Computed values

1. LiSbTe2 (space group R-3m): PET-MAD-S 1.6 (machine-learned potential) C44 20.08 GPa, Poisson's ratio (Hill) 0.229, speed of sound (longitudinal, polycrystalline) 3.177 km s⁻¹, speed of sound (shear waves, polycrystal) 1.884 km s⁻¹, θD from elastic constants 203.9 K
2. Ga3As2Sb (space group P3m1, #156): MACE-MPA-0 (machine-learned potential) C44 23.58 GPa, Poisson's ratio (Hill) 0.282, empirically estimated Vickers hardness 3.984 GPa, speed of sound (longitudinal, polycrystalline) 4.096 km s⁻¹, speed of sound (shear waves, polycrystal) 2.258 km s⁻¹, θD from elastic constants 253.8 K
3. CdHgZnS3 (space group P3m1): MACE-MPA-0 (machine-learned potential) C44 15.34 GPa, Poisson's ratio (Hill) 0.348, speed of sound (longitudinal, polycrystalline) 3.814 km s⁻¹, speed of sound (shear waves, polycrystal) 1.840 km s⁻¹, θD from elastic constants 212.1 K
4. ordered Sn2.5Ge0.5C2 (space group P3m1, #156): PET-OMAD-S (machine-learned potential) (remark: doubtful: it relaxed to a cell whose proportions differ from the given one's by over 8%) C44 39.66 GPa, Poisson's ratio (Hill) 0.308, speed of sound (longitudinal, polycrystalline) 4.984 km s⁻¹, speed of sound (shear waves, polycrystal) 2.625 km s⁻¹, θD from elastic constants 334.1 K
5. In8N5P3 (space group P3m1): PET-OMat-S (machine-learned potential) C44 31.94 GPa, Poisson's ratio (Hill) 0.313, empirically estimated Vickers hardness 5.432 GPa, speed of sound (longitudinal, polycrystalline) 4.801 km s⁻¹, speed of sound (shear waves, polycrystal) 2.504 km s⁻¹, θD from elastic constants 309.6 K
6. Hf3Si3N8 (space group R3): SevenNet-l3i5 (machine-learned potential) C44 65.16 GPa, Poisson's ratio (Hill) 0.308, speed of sound (longitudinal, polycrystalline) 5.787 km s⁻¹, speed of sound (shear waves, polycrystal) 3.047 km s⁻¹, θD from elastic constants 446.8 K
7. Li3Pb (space group Fm-3m, #225): r2SCAN+D3(BJ) C44 36.81 GPa, Poisson's ratio (Hill) 0.219
8. NbAs (space group P6_3/mmc, #194): PET-OMAD-S (machine-learned potential) C44 167.1 GPa, Poisson's ratio (Hill) 0.256, speed of sound (longitudinal, polycrystalline) 5.784 km s⁻¹, speed of sound (shear waves, polycrystal) 3.312 km s⁻¹, θD from elastic constants 423.8 K [measured: NbAs (Weyl semimetal phase, I41md): Debye temperature 450 K (single crystal, calorimetric, thermal relaxation calorimetry)]
9. MgGa3 (space group Pm-3m), on the lattice of LuGa3: DFT-r2SCAN C44 13.48 GPa, Poisson's ratio (Hill) 0.382, speed of sound (longitudinal, polycrystalline) 3.625 km s⁻¹, speed of sound (shear waves, polycrystal) 1.582 km s⁻¹, θD from elastic constants 202.4 K
10. face-centered cubic Au: DFT-PBEsol C44 37.69 GPa, Poisson's ratio (Hill) 0.430, speed of sound (longitudinal, polycrystalline) 3.308 km s⁻¹, speed of sound (shear waves, polycrystal) 1.160 km s⁻¹, θD from elastic constants 151.8 K [measured: C44 43.6 GPa (fcc, single crystal), Poisson's ratio 0.4 (298 K), longitudinal speed of sound 3240 m/s (293 K, hard-drawn), transverse speed of sound 1.2 km/s (polycrystal, 295 K), Debye temperature 175 K (from electrical resistivity)]
11. hexagonal InN: DFT-r2SCAN C44 50.99 GPa, Poisson's ratio (Hill) 0.320, empirically estimated Vickers hardness 8.581 GPa, speed of sound (longitudinal, polycrystalline) 5.601 km s⁻¹, speed of sound (shear waves, polycrystal) 2.883 km s⁻¹, θD from elastic constants 384.3 K [measured: nanoindentation hardness 8.8 GPa (295 K, nanoindentation on the basal faces), Debye temperature 660 K (calorimetric, fit over narrow temperature range, heat capacity Debye fit); InN (P63mc): C44 55 GPa (film, grazing-incidence inelastic x-ray scattering)]
12. GeSSe (space group P3m1): DFT (LDA) C44 12.61 GPa